Simulation summary

compound & space group & case & functional & result & measured \\
\hline
Ga4P3SCl & Pca21 & - & HSE06 & theoretical smallest direct gap 2.76 eV & - \\
Cs2TlI3 & P-3m1 & - & r2SCAN & theoretical smallest direct gap 3.54 eV & - \\
Na2TlBO3 & P21/m & - & r2SCAN & theoretical smallest direct gap 3.09 eV & - \\
beta-InSe & P63/mmc & - & vdW-DF3-opt2 & theoretical smallest direct gap 0.21 eV & band gap = 1.34 eV (12 K, photoluminescence) \\
Rb2TlPb3F9 & P3c1 & - & HSE06 & theoretical smallest direct gap 5.46 eV; theoretical band gap with SOC 4.66 eV & - \\
Li2MgF4 & Cmmm & no spin & r2SCAN+U & theoretical smallest direct gap 8.88 eV & - \\
orthorhombic LiTlO & No. 59 & - & HSE06 & theoretical smallest direct gap 1.61 eV & - \\
B1 rubidium hydride & - & - & HSE06 & theoretical smallest direct gap 3.91 eV; D_calc 2.63 g/cm3; formation energy with respect to competing phases -75 meV per atom & band gap = 4.91 eV (powder, optical transmission), density = 2.59 g/cm³ (298 K) \\